[HSE06 hybrid DFT] rhombohedral CsCrSe2 in R3m: unit-cell edge length a = 3.887 Å, c lattice constant = 24.19 Å, crystallographic density Dx = 5.397 g/cc, avg. NN distance rNN = 2.824 Å, average nearest-neighbor distance around Cs (CN = 6) = 3.525 Å
[r2SCAN meta-GGA] tetragonal BaCu2Sb2 in P4/nmm: unit-cell edge length a = 4.687 Å, c lattice constant = 10.74 Å, crystallographic density Dx = 7.149 g/cc, avg. NN distance rNN = 2.839 Å, shortest interatomic distance = 2.653 Å
[r2SCAN meta-GGA] rhombohedral ordered Ga0.5Al0.5N in R3m, sulfur dopant on a nitrogen site (next to 1 Al and 3 Ga), 1-in-16 replacement: unit-cell edge length a = 3.174 Å, c lattice constant = 31.25 Å, mean dopant–neighbour distance over the 4 closest atoms = 2.254 Å, relative change in volume per atom = 4.245 %
[r2SCAN meta-GGA] Ti2RuSi2 in P4/mbm: unit-cell edge length a = 6.156 Å, c lattice constant = 3.838 Å, crystallographic density Dx = 5.776 g/cc, avg. NN distance rNN = 2.454 Å, average nearest-neighbor distance around Ti (CN = 15) = 2.915 Å
[r2SCAN meta-GGA] tetragonal ordered CdS0.5Se0.5 in P-4m2, phosphorus dopant on a selenium site, 1-in-8 replacement: unit-cell edge length a = 4.205 Å, c lattice constant = 12.14 Å, mean dopant–neighbour distance over the 4 closest atoms = 2.519 Å, relative change in volume per atom = -0.821 %
[DFT (PBEsol)] ordered Sn0.5Ge0.5Se, sheet: unit-cell edge length a = 4.161 Å, b-axis length = 8.194 Å, thickness between the outermost atoms = 2.761 Å
[DFT (PBEsol)] γ′-Co4N, magnesium dopant on a cobalt site (12-fold site), 12.5% Mg doping: unit-cell edge length a = 3.702 Å, mean dopant–neighbour distance over the 12 closest atoms = 2.618 Å, relative change in volume per atom = 2.656 %
[r2SCAN meta-GGA] hexagonal ZrRhGa in P-62m (remark: doubtful: the cell's symmetry or starting geometry may have kept it from a lower structure): unit-cell edge length a = 7.255 Å, c lattice constant = 3.330 Å; vs measured: a = 7.214, c = 3.367 Å (X-ray diffraction)
[HSE06 hybrid DFT] orthorhombic Ti2N2S in Cmc2_1: unit-cell edge length a = 11.38 Å, b-axis length = 5.926 Å, c lattice constant = 5.323 Å, crystallographic density Dx = 2.883 g/cc, avg. NN distance rNN = 1.966 Å, shortest interatomic distance = 1.888 Å
[DFT (PBEsol)] ScNi, (110) film, about 9 Å thick: unit-cell edge length a = 3.124 Å, b-axis length = 4.418 Å, avg. NN distance rNN = 2.568 Å, thickness between the outermost atoms = 6.719 Å
[r2SCAN meta-GGA] hexagonal MgZnGa in P-6m2, silver dopant on a zinc site, 1-in-12 replacement: unit-cell edge length a = 4.311 Å, c lattice constant = 3.261 Å, relative change in volume per atom = 0.513 %
[r2SCAN meta-GGA] α-K2Bi8Se13, antimony dopant on a selenium site (site 4 of 7), 1-in-26 replacement: unit-cell edge length a = 4.204 Å, b-axis length = 12.21 Å, c lattice constant = 13.97 Å, mean dopant–neighbour distance over the 3 closest atoms = 3.023 Å, relative change in volume per atom = 0.182 %
[r2SCAN meta-GGA] orthorhombic ordered Zr0.25Ti0.75N in Cmmm, oxygen dopant on a nitrogen site (next to 5 Ti and 1 Zr), 12.5% O doping: unit-cell edge length a = 6.155 Å, b-axis length = 8.671 Å, c lattice constant = 3.081 Å, mean dopant–neighbour distance over the 6 closest atoms = 2.278 Å, relative change in volume per atom = 0.681 %
[HSE06 hybrid DFT] bridgmanite (MgSiO3) in Pnma, tin dopant on a silicon site, 25% Sn doping: unit-cell edge length a = 5.047 Å, b-axis length = 7.158 Å, c lattice constant = 4.879 Å, mean dopant–neighbour distance over the 6 closest atoms = 2.019 Å, relative change in volume per atom = 8.977 %
[r2SCAN meta-GGA] tetragonal CoGa4Al in I4/mcm, zinc dopant on an aluminum site, 1-in-4 replacement: unit-cell edge length a = 6.212 Å, c lattice constant = 9.481 Å, mean dopant–neighbour distance over the 2 closest atoms = 2.415 Å, relative change in volume per atom = -0.624 %
[r2SCAN meta-GGA] orthorhombic Ta5Si3 in Fmmm, copper dopant on a silicon site (10-fold site), 1-in-12 replacement: unit-cell edge length a = 9.235 Å, b-axis length = 9.235 Å, c lattice constant = 11.86 Å, mean dopant–neighbour distance over the 10 closest atoms = 2.766 Å, relative change in volume per atom = 0.071 %